Computed values

At the r²SCAN level, the (111) surface of Li6NI3 (Fm-3m) (remark: perhaps lowered by a distortion) shows a surface formation energy of 0.32 J/m². According to r²SCAN+U, Pd2ZrO6 (P-31m) (no spin) has a V/N of 11.3 Å3/atom. At the GGA-PBEsol level, V2ZnB3 (Cmcm) shows a calculated energy gap of 0.00 eV. According to HSE, ZnInGaS₄ (P2₁/m) has a calculated energy gap of 2.94 eV. At the r²SCAN level, Mo₆OsSi (Pm-3) shows a ρ_calc of 10.97 g/cm3, a decomposition energy (negative if stable) of 43 meV/atom, a cohesive energy per atom of 5.95 eV atom⁻¹ and a D(EF) of 0.88 per eV per atom. At the r²SCAN level, NiAlGe₂ (Cmmm) shows a magnetic moment per atom of 0.00 μB per atom. According to r²SCAN, CrSi3 (P21/m) has an E_form of -0.06 eV atom⁻¹. At the r²SCAN+U level, hexagonal FeInO₃ shows a V/N of 11.8 Å3/atom. In the lab, it shows a volume of 11.67 Å³/atom (296 K, diffraction). According to r²SCAN, CsHgF2 (P4/nmm) has an E_form of -2.07 eV atom⁻¹. According to r²SCAN, Co₆Ir₂B (P4₂/m) has a shear modulus G of 68 GPa and a Young's modulus E of 184 GPa. According to r²SCAN+rVV10, Ga₃CrTe₆ (P2₁/m) (remark: the magnetic order is undecided) has a maximum on-site magnetic moment of 3.27 Bohr magnetons, a volume magnetization μ0M of 0.13 T, an absolute value of the spin polarization at EF of 57 % and a magnetic energy difference ΔE = E_other − EFM (lowest-energy other order) of 0.0 meV per magnetic atom. According to r²SCAN+U, Mn₃PdF₈ (010) (Cmmm) has a surface formation energy of 0.59 J/m². According to the learned potential PET-MAD, at its own relaxed structure and not DFT's, Mo₂O₅ (Cmmm) has a V0 (MLIP-relaxed structure) of 13.07 Å3/atom, an E_f (MLIP energies, MLIP-relaxed geometries) of -2.052 eV atom⁻¹ and a ML-potential decomposition energy (negative if stable, all structures relaxed with the same potential) of 50 meV/atom. According to r²SCAN+U, FeF₃ (C2/m) has a ρ_calc of 4.30 g/cm3 and a decomposition energy (negative if stable) of 235 meV/atom. When FeF3 (hexagonal) is measured, the density is 3.52 g/cm³. According to r²SCAN+rVV10, CrSBr (Pmmn) has a shear modulus G of 26 GPa and a Young's modulus E of 61 GPa. At the r²SCAN level, Ag2CuPS4 (I-4) shows an E_form of -0.29 eV atom⁻¹.